dicobalt boride (I4/mcm, tetragonal), spin-polarized, FM by PBEsol → mean density of states in a window of roughly ±0.4 eV centred on EF 1.073 states/eV per atom, spin polarization around the Fermi energy -47.35 %, maximum spin magnetic moment on a single atom 0.916 μB [measured: Co2B (tetragonal I4/mcm): ordered moment = 0.76 μB (for Co, magnetization)]